Computed values

Compound, Symmetry, Case, Method, Remark, Result, expt.
orthorhombic CSe, Pnma, at 1 GPa, r2SCAN+D3(BJ), -, V/N 24 A^3/atom, -
tetragonal BaSrCuO2Se, I4/mmm, +1.5% biaxial strain in the (001) plane, HSEsol, -, wavenumber of the lowest-lying optical phonon at the Brillouin zone centre (negative if imaginary) 57.64 cm^-1, -
rock-salt ZrC, -, -2% uniaxial strain along [111], rev-vdW-DF2, -, wavenumber of the lowest-lying optical phonon at the Brillouin zone centre (negative if imaginary) 424.3 cm^-1, -
TiTe2, Fd-3m, -, r2SCAN, without LO-TO splitting, ω_max(Γ) 251 cm^-1, -
rhombohedral KLi2As, R3m, on the lattice of KLi2P, r2SCAN, -, calculated min. direct gap 0.607 eV, -
trigonal Ti3VC2Ge2, P3m1, -, PBEsol, -, electronic density of states near the Fermi level (within about 0.2 eV) 0.561 states/eV per atom; arithmetic mean of the Voigt and Reuss shear moduli 111.5 GPa; VRH-averaged elastic modulus E 276.7 GPa; c11 297.2 GPa; c12 110.1 GPa; c13 117.1 GPa, -
Li3ClI2, Imm2, +0.75% biaxial strain in the (001) plane, PBEsol, -, total (electronic + ionic) dielectric constant 5, -
tetragonal RbAgCaH4, I4mm, -, rev-vdW-DF2, -, me* 1.07 mₑ, -
trigonal CaSn2, P-3m1, +3% uniaxial strain along [11-20], HSE06, -, calculated VBM–CBM gap 0.0 eV, -
delta′-NbN, P63/mmc, +1.6% uniaxial strain along [0001], SevenNet-l3i5 (machine-learned potential), -, V/N 11 A^3/atom, unstrained NbN (P63/mmc): volume = 10.55 Å³/atom (diffraction)
tetragonal Ti2W, I4/mmm, "+3% biaxial strain in the (001) plane, other dimensions held", LDA, -, electronic density of states near the Fermi level (within about 0.2 eV) 1.802 states/eV per atom; mean Fermi speed 2.388 10⁵ m/s, -
CoNiIr4, P4/mmm, -, PBEsol, -, vt (polycrystal) 3.157 km/s; elastic Debye temperature θD 445.3 K, -
KCs2F3, I4/mmm, -, MS1, -, ΔEf -2.4 eV/atom, -
monoclinic BaHBrCl, Pm, -1% biaxial strain in the (001) plane, PBEsol, -, calculated VBM–CBM gap 4.9 eV, -
NaAgCdSnO4, I-4, -, HSE06, -, V/N 16 A^3/atom, -
rhombohedral Pb4SSe2Te, R3m, at 2 GPa, r2SCAN+rVV10, -, V/N 28 A^3/atom, -
tetragonal ordered AlP0.25As0.75, P-4m2, +2% biaxial strain in the (001) plane, r2SCAN, without LO-TO splitting, ω_max(Γ) 423 cm^-1, -
Cu2NiSiO4, P2/m, "+1.6% uniaxial strain along [001], other dimensions held", MACE-MPA-0 (machine-learned potential), -, wavenumber of the lowest-lying optical phonon at the Brillouin zone centre (negative if imaginary) 96.13 cm^-1, -
orthorhombic Mg3V2O8, Cmce, -0.5% biaxial strain in the (001) plane, PBEsol, -, "wavenumber of the lowest-lying optical phonon at the Brillouin zone centre (negative if imaginary) 135.7 cm^-1; orientationally averaged electronic relative permittivity εr,∞ 3.807; mean long-wavelength refractive index 1.951", -
InGa3P2Bi2, Amm2, -, GAM, -, V/N 29 A^3/atom, -
NbNi2Si2, I4/mmm, -, HSE06, -, V/N 13 A^3/atom, -
trigonal FeMo3Al2, P3m1, -, LAK, not the ground state; doubtful, calculated VBM–CBM gap 0.0 eV, -
tetragonal MnGa2, P4/mmm, -, HSE06, doubtful, ΔEf 0.0 eV/atom, -
tetragonal W2IrCo, I4/mmm, -, r2SCAN, without LO-TO splitting, ω_max(Γ) 240 cm^-1, -